Calculated properties

r2SCAN run on Pd2Se3S (P21), biaxial ε_∥ = +1.5%, (001) plane finished: electronic DOS in a window of about ±0.4 eV centered on the Fermi energy = 0.315 states/eV per atom
PBEsol run on Ir4PtNi2Al (R-3m) finished: average volume per atom = 13.3 Å³/atom
PBE run on diamond cubic Sn finished: average volume per atom = 36.8 Å³/atom [lab value: volume 34.19 Å³/atom (diffraction)]
rigid-ion Morse (force field) run on Si2GeO6 (C222), +0.8% uniaxial strain along [100] finished: average volume per atom = 14.9 Å³/atom
PBEsol run on NbOTe (Pmn21), at 20 gigapascals finished: electronic DOS in a window of about ±0.2 eV centered on the Fermi energy = 0.529 states/eV per atom
PBE run on ZrTiInN (P-6m2), -0.75% biaxial strain in the (0001) plane finished: lattice parameter along the a axis = 3.169 angstrom, cell length c = 14.67 angstrom, calculated density = 6.972 g cm⁻³, average nearest-neighbour interatomic distance = 2.391 angstrom, minimum first-shell coordination distance d_min of N = 2.108 angstrom, maximum distance from N to its first-shell neighbors = 2.272 angstrom
PBE run on fcc Co, without spin polarization finished: DOS at the Fermi level = 2.182 states/eV per atom, mean Fermi velocity ⟨v_F⟩ = 3.174 10⁵ m/s, relative energy (reference: run with ferromagnetic initial moments) = 184.0 meV per Co atom
r2SCAN run on FeNa2O4 (Cmcm), without spin polarization finished: average volume per atom = 13.2 Å³/atom
GW (G0W0 from PBE) run on AlBN2 (R3m), +1% biaxial strain in the (0001) plane, other dimensions held finished: computed band gap E_g = 4.64 eV
PBEsol run on Sn8AgPd (C222) finished: electronic DOS in a window of about ±0.2 eV centered on the Fermi energy = 0.394 states/eV per atom
r2SCAN run on AuPtBa2As2 (P-6m2), biaxial ε_∥ = +1.5%, (11-20) plane finished: average volume per atom = 27.3 Å³/atom
PBEsol run on TaPb2ScO6 (Amm2) finished: enthalpy of formation = -2.41 eV/atom
LAK run on rutile HfO2 (P42/mnm) finished: reciprocal of the direction-averaged inverse hole effective mass = 1.969 m₀
LDA run on GaFeO2Br2, two-dimensional crystal (remark: doubtful) finished: ionization potential = 6.55 eV
SevenNet-l3i5 (machine-learned potential) run on CoSbO4 (I-4m2), +1.6% biaxial strain in the (100) plane finished: average volume per atom = 12.6 Å³/atom
r2SCAN run on fluorite-type CoSi2 (Fm-3m), uniaxial strain ∥ [111]: +2% finished: electronic DOS in a window of about ±0.2 eV centered on the Fermi energy = 0.338 states/eV per atom, mean Fermi velocity ⟨v_F⟩ = 7.613 10⁵ m/s
PBEsol run on MnS2 (Pa-3), on the lattice of MnSe2 finished: total magnetic moment per atom = 0.90 μ_B/atom
MACE-MPA-0 (machine-learned potential) run on PbGe2Se3 (P-3m1), biaxial ε_∥ = +1.6%, (0001) plane finished: elastic strain energy = 2.516 meV atom⁻¹, average of the two in-plane principal stresses (tension taken as positive) = 1.002 GPa
PBE run on PdAuSn4Sb4 (C222), -1.2% uniaxial strain along [010] (remark: doubtful) finished: electronic DOS in a window of about ±0.2 eV centered on the Fermi energy = 0.485 states/eV per atom
r2SCAN run on CrSbI (P-6m2) finished: total magnetic moment per atom = 1.12 μ_B/atom
PBEsol run on Ga2PAs (Cm) finished: minimum first-shell coordination distance d_min of Ga = 2.345 angstrom, maximum distance from Ga to its first-shell neighbors = 2.451 angstrom
r2SCAN run on Sn2SiGeO8 (Imm2) finished: average volume per atom = 10.4 Å³/atom
PBE run on Cd8S4Se3Te (Pm) finished: enthalpy of formation = -0.60 eV/atom
rSCAN run on WSi2 (P6/mmm) (remark: doubtful) finished: electronic DOS in a window of about ±0.2 eV centered on the Fermi energy = 0.410 states/eV per atom